Simulation summary

compound, space group, method, calculated maximum gap around the Fermi energy [eV], calculated highest occupied to lowest unoccupied eigenvalue gap [eV], measured
Cd3SSe2, "P3m1, No. 156", M06, 2.008, 2.008, -
Ga4PAs3, "P3m1, No. 156", DD-r2SCANH, 1.474, 1.474, "Ga4PAs3 (alloy, F-43m): band gap 1.72 eV (film, photoluminescence)"